First-principles data

Crystal  Symmetry  System  Theory  Remark  Bulk modulus B [GPa]  experiment
TiVRu2  Fm-3m, cubic  -  DFT-PBEsol  -  254  -
calcite CaCO3  R-3c, rhombohedral  -  DFT-PBEsol  -  81  bulk modulus = 76.8 GPa (calcite)
rock salt CsF  Fm-3m, cubic  at a pressure of 1 GPa  DFT-PBEsol  -  31  CsF (rock-salt, Fm-3m) at ambient pressure: bulk modulus = 23.5 GPa
NbSiC2  P6_3mc, hexagonal  -  DFT-PBEsol  -  200  -
TiWMoNi  F-43m, cubic  -  PET-OMat-S (machine-learned potential)  -  197  -
AgTaW2  Cmm2, orthorhombic  -  PET-OMat-S (machine-learned potential)  doubtful: the cell is unstable against strain in DFT  191  -
B2 RhAl  Pm-3m  -  DFT-PBE  -  196  -
L12 LaSn3  Pm-3m  -  DFT-PBEsol  -  64  bulk modulus = 51.5 GPa (295 K, from elastic constants of the neutron phonon dispersion)
ordered AlAs0.5Sb0.5  P-4m2, tetragonal  biaxially strained by -0.75% in the (001) plane  DFT-PBEsol  -  64  -
AlB2-type ScB2  -  at a pressure of 20 GPa  DFT-PBEsol  -  274  ScB2 (P6/mmm): bulk modulus = 196 GPa (powder, high-pressure X-ray diffraction)
ordered In0.5Al0.5P  P3m1, trigonal  -  DFT-PBEsol  -  76  -
HgAl2Te4  I-4  -  PET-OMAD-S (machine-learned potential)  -  29  -
NaCl-type NaBr  -  at a pressure of 6 GPa  DFT-PBEsol  -  48  NaBr (NaCl structure, Fm-3m) at ambient pressure: bulk modulus = 19.9 GPa (298 K, adiabatic)
InB3P4  I-42m, tetragonal  -  GFN1-xTB (tight binding)  -  120  -
TaP  I4_1md, tetragonal  at a pressure of 4 GPa  PET-OMAD-S (machine-learned potential)  -  219  TaP (I41md) at ambient pressure: bulk modulus = 225 GPa (synchrotron XRD in a diamond anvil cell)
face-centered cubic Ag  -  -  PET-OMAD-S (machine-learned potential)  -  112  bulk modulus = 103 GPa (fcc, polycrystal)
NbTaW2  P4/mmm  -  DFT-PBE  -  239  -
TiLi2Al  Fm-3m, cubic  -  DFT-PBEsol  -  62  -
rock salt ScP  Fm-3m, cubic  -  PET-OMAD-S (machine-learned potential)  -  99  -
ordered Hf0.5Zr0.5NbN2  P-6m2, hexagonal  -  DFT (r2SCAN)  -  296  -
ScAlAs2  P-4m2, tetragonal  -  PET-MAD-S 1.6 (machine-learned potential)  -  63  -
HfZrCSi  P4/mmm, tetragonal  -  DFT-PBEsol  -  161  -
Ca3Bi2  P-3m1, trigonal  -  PET-OMAD-S (machine-learned potential)  -  32  -
ordered KO3Br0.5Cl0.5  R3m, rhombohedral  -  DFT-PBEsol  -  18  -